formula, symmetry, case, theory, remark, result, experimental value
Ga3As2N5, "I-4m2, tetragonal", -, TPSS, -, density of electronic states g(E) within roughly 0.2 eV on either side of the Fermi level 0.322 states/eV per atom, -
CrNbGe, "P-62m, hexagonal", "+4.5% [0001] uniaxial strain, lateral dimensions fixed", PBEsol, -, density of electronic states g(E) within roughly 0.2 eV on either side of the Fermi level 0.645 states/eV per atom; E_strain 22.80 meV per atom; uniaxial tensile stress (negative in compression) 11.20 GPa, -
VSi, "Pnma, orthorhombic", -, PBEsol, -, density of electronic states g(E) within roughly 0.2 eV on either side of the Fermi level 0.891 states/eV per atom, -
Hf3CN2, "P-3m1, trigonal", -, SCAN, -, density of electronic states g(E) within roughly 0.2 eV on either side of the Fermi level 0.245 states/eV per atom, -
In2STe2, -, ultrathin sheet, PBE, -, density of electronic states g(E) within roughly 0.2 eV on either side of the Fermi level 0.308 states/eV per atom, -
Mo2NbS5Se, -, sheet, SCAN, -, density of electronic states g(E) within roughly 0.2 eV on either side of the Fermi level 0.302 states/eV per atom, -
1T-TiSe2, -, -, optB88-vdW, -, density of electronic states g(E) within roughly 0.2 eV on either side of the Fermi level 0.247 states/eV per atom; mean magnitude of the group velocity on the Fermi surface 3.154 10⁵ m/s, -
Ni4Co3Fe3, "P4mm, tetragonal", +1% uniaxial deformation along [001], PBE, -, density of electronic states g(E) within roughly 0.2 eV on either side of the Fermi level 0.821 states/eV per atom; near-EF spin polarization -58.21 %; max. atomic spin moment ms 2.651 Bohr magnetons; E_strain 0.713 meV per atom; uniaxial tensile stress (negative in compression) 1.962 GPa, -
GaAlNP, Pmm2, -0.5% biaxial strain in the (001) plane, rSCAN, doubtful, density of electronic states g(E) within roughly 0.2 eV on either side of the Fermi level 0.021 states/eV per atom, -
Al6CuRu2, "C2/m, monoclinic", under an applied pressure of 2.5 GPa, optB88-vdW, -, density of electronic states g(E) within roughly 0.2 eV on either side of the Fermi level 0.208 states/eV per atom, -
NbP, "P-6m2, hexagonal", -, PBEsol, -, density of electronic states g(E) within roughly 0.2 eV on either side of the Fermi level 0.253 states/eV per atom; mean magnitude of the group velocity on the Fermi surface 3.136 10⁵ m/s; Voigt–Reuss–Hill shear modulus 120.6 GPa; VRH-averaged elastic modulus E 301.2 GPa; second-order elastic constant C11 280.3 GPa; second-order elastic constant C12 120.6 GPa, -
GaInNSb, "P3m1, trigonal", -, optB86b-vdW, -, density of electronic states g(E) within roughly 0.2 eV on either side of the Fermi level 0.258 states/eV per atom, -
SnAlAu2, "P-6m2, hexagonal", -, SCAN, -, density of electronic states g(E) within roughly 0.2 eV on either side of the Fermi level 0.265 states/eV per atom; mean magnitude of the group velocity on the Fermi surface 11.42 10⁵ m/s, -
CrTi2HfN4, Pmmm, -2% biaxial strain in the (001) plane, PBEsol, -, density of electronic states g(E) within roughly 0.2 eV on either side of the Fermi level 0.370 states/eV per atom; near-EF spin polarization -4.12 %; max. atomic spin moment ms 1.702 Bohr magnetons; E_strain 15.07 meV per atom; mean in-plane stress σ∥ (positive = tensile) -12.54 GPa, -
fluorite-type Ga2Pt, "Fm-3m, cubic", -, LDA, -, density of electronic states g(E) within roughly 0.2 eV on either side of the Fermi level 0.373 states/eV per atom; mean magnitude of the group velocity on the Fermi surface 10.71 10⁵ m/s, -
BiSb, "Fm-3m, cubic", -, PBEsol, doubtful, density of electronic states g(E) within roughly 0.2 eV on either side of the Fermi level 0.186 states/eV per atom; mean magnitude of the group velocity on the Fermi surface 6.879 10⁵ m/s, -
PdCu2AuSn2, I4mm, -, LAK, -, density of electronic states g(E) within roughly 0.2 eV on either side of the Fermi level 0.305 states/eV per atom, -
WTaSSe3, "P3m1, trigonal", -3% uniaxial deformation along [11-20], PBE+D3(BJ), -, density of electronic states g(E) within roughly 0.2 eV on either side of the Fermi level 0.460 states/eV per atom; E_strain 10.57 meV per atom; uniaxial tensile stress (negative in compression) -5.710 GPa, -
NbSiC2, "P-4m2, tetragonal", -, LAK, -, density of electronic states g(E) within roughly 0.2 eV on either side of the Fermi level 0.721 states/eV per atom; mean magnitude of the group velocity on the Fermi surface 3.228 10⁵ m/s, -
C16 Zr2Ni, I4/mcm, -, LDA, -, density of electronic states g(E) within roughly 0.2 eV on either side of the Fermi level 1.098 states/eV per atom, -
Al4Pt2Ru2Mo, "P3m1, trigonal", -, PBEsol, "doubtful: the average over energy may be far from the value at the Fermi level itself, and can even change the other way", density of electronic states g(E) within roughly 0.2 eV on either side of the Fermi level 0.707 states/eV per atom, -
Cu3Cd, Pmmm, -, PBEsol, -, density of electronic states g(E) within roughly 0.2 eV on either side of the Fermi level 0.299 states/eV per atom; mean magnitude of the group velocity on the Fermi surface 10.60 10⁵ m/s, -
VMoS4, "P-6m2, hexagonal", "+2% [1-100] uniaxial strain, lateral dimensions fixed", PBEsol, -, density of electronic states g(E) within roughly 0.2 eV on either side of the Fermi level 0.327 states/eV per atom; near-EF spin polarization -40.35 %; max. atomic spin moment ms 0.758 Bohr magnetons, -
CaTaNb2O6, Amm2, -1.5% biaxial strain in the (100) plane, PBEsol, -, density of electronic states g(E) within roughly 0.2 eV on either side of the Fermi level 0.361 states/eV per atom; E_strain 7.475 meV per atom; mean in-plane stress σ∥ (positive = tensile) -5.673 GPa, -
Cd2SSe, R-3m, on the lattice of Sn2SSe, PBE, doubtful, density of electronic states g(E) within roughly 0.2 eV on either side of the Fermi level 0.131 states/eV per atom, -
Pd2Pt2GeSi3, "Pm, monoclinic", "+3% shear, axes [100] and [010]", r²SCAN, -, density of electronic states g(E) within roughly 0.2 eV on either side of the Fermi level 0.241 states/eV per atom; E_strain 3.054 meV per atom; σ_shear 2.137 GPa, -
Ni3PdGeSi3, "Pm, monoclinic", -, PBE, -, density of electronic states g(E) within roughly 0.2 eV on either side of the Fermi level 0.306 states/eV per atom, -
L12 FePd3, -, ε_biax = +2.4% in the (001) plane, PW91, -, density of electronic states g(E) within roughly 0.2 eV on either side of the Fermi level 0.882 states/eV per atom; mean magnitude of the group velocity on the Fermi surface 3.081 10⁵ m/s; near-EF spin polarization -46.58 %; max. atomic spin moment ms 3.196 Bohr magnetons, "unstrained FePd3 (ordered AuCu3 type, Pm-3m): ordered moment = 2.73 μB (for Fe)"
K5NBr2, "P4/mmm, tetragonal", under an applied pressure of 2 GPa, LDA, doubtful, density of electronic states g(E) within roughly 0.2 eV on either side of the Fermi level 0.152 states/eV per atom, -
CoFeB2, "I-4m2, tetragonal", +1% uniaxial deformation along [100], PBEsol, -, density of electronic states g(E) within roughly 0.2 eV on either side of the Fermi level 0.567 states/eV per atom; near-EF spin polarization -44.04 %; max. atomic spin moment ms 1.497 Bohr magnetons; E_strain 0.774 meV per atom; uniaxial tensile stress (negative in compression) 3.154 GPa, -
CoNiB2, P4/mmm, -, PBEsol, -, density of electronic states g(E) within roughly 0.2 eV on either side of the Fermi level 0.488 states/eV per atom; mean magnitude of the group velocity on the Fermi surface 3.381 10⁵ m/s, -
PbSiPAs, "R3m, rhombohedral", -, r²SCAN+rVV10, doubtful, density of electronic states g(E) within roughly 0.2 eV on either side of the Fermi level 0.287 states/eV per atom, -